DFT results

| Compound | Symmetry | observed | Functional | Average volume per atom [A^3/atom] |
|---|---|---|---|---|
| AlB2-type niobium diboride | P6/mmm | - | MACE-MPA-0 (a learned potential that was trained on PBE), at its own relaxed structure and not DFT's | 10 |
| Ba4Ga4SnSe12 | P-42_1c | volume = 28.69 Å³/atom (153 K, diffraction) | GGA-PBEsol | 28 |
| skutterudite CeOs4P12 | - | - | r²SCAN | 16 |
| Heusler Co2FeGe | - | - | optB86b-vdW | 12 |
| α-tellurium dioxide | - | volume = 14.70 Å³/atom (diffraction) | r2SCAN+D3 | 15 |
| CsCl-type ScRu | - | volume = 16.43 Å³/atom (diffraction) | vdW-DF3-opt2 | 16 |
| PbCu2O2 | C2/c | volume = 15.08 Å³/atom (diffraction) | SCAN | 15 |
| Li3Al2 | R-3m | - | BEEF-vdW | 16 |
| Ni3Sn4 | C2/m | volume = 17.86 Å³/atom (diffraction) | GGA-PBE | 18 |
| Cs2Ba3(P2O7)2 | P2_12_12_1 | volume = 17.60 Å³/atom (296 K, diffraction) | GGA-PBE | 18 |
| In4(P2S6)3 | P2_1/c | volume = 22.39 Å³/atom (diffraction) | revPBE+D3 | 21 |
| Cs2Cd3Te4 | Ibam | volume = 37.08 Å³/atom (diffraction) | PBE+D3 | 38 |
| monoclinic indium tantalate | - | volume = 11.98 Å³/atom (diffraction) | vdW-DF2 | 13 |
| L12 ScPt3 | Pm-3m | volume = 15.45 Å³/atom (diffraction) | r2SCAN+rVV10 | 16 |
| red bronze KMo3O9 | C2/m | volume = 13.59 Å³/atom (diffraction) | LAK | 14 |
| TiCl4 (titanium tetrachloride) | P2_1/c | volume = 29.62 Å³/atom (150 K, diffraction) | r2SCAN+D4 | 30 |
| Th3Si2 | P4/mbm | volume = 25.50 Å³/atom (diffraction) | rev-vdW-DF2 | 25 |
| zircon gadolinium vanadate | - | volume = 13.63 Å³/atom (diffraction) | rVV10 | 14 |
| chalcopyrite copper gallium diselenide | - | volume = 21.76 Å³/atom (293 K, diffraction) | BEEF-vdW | 23 |
| BiO(IO3) (bismuth oxyiodate) | Pca2_1 | volume = 14.96 Å³/atom (296 K, diffraction) | HSEsol | 14 |
| CsSc(SeO3)2 | Pnma | volume = 17.12 Å³/atom (298 K, diffraction) | HSE | 18 |
| pyrite-type NiS2 | Pa-3 | volume = 15.24 Å³/atom (135 K, diffraction) | r2SCAN0 | 16 |
| siderite (FeCO3) | R-3c | volume = 9.76 Å³/atom (diffraction) | PBE0 | 10 |
| Nb5Ge3 | I4/mcm | - | PBE0 | 16 |